PET-OMAD-S (machine-learned potential) gives a neutral vacant In site in AgInTe2 [No. 160] (28-site supercell, all Δμ = 0 relative to the elemental phases) a formation energy of 1.51 eV.
DFT-HSE06 predicts that a sheet of graphite (C) [P63/mmc] (2 layers) has a WF of 4.28 eV. In experiments on C (graphene, P63/mmc), the work function is 4.5 eV (monolayer, UPS).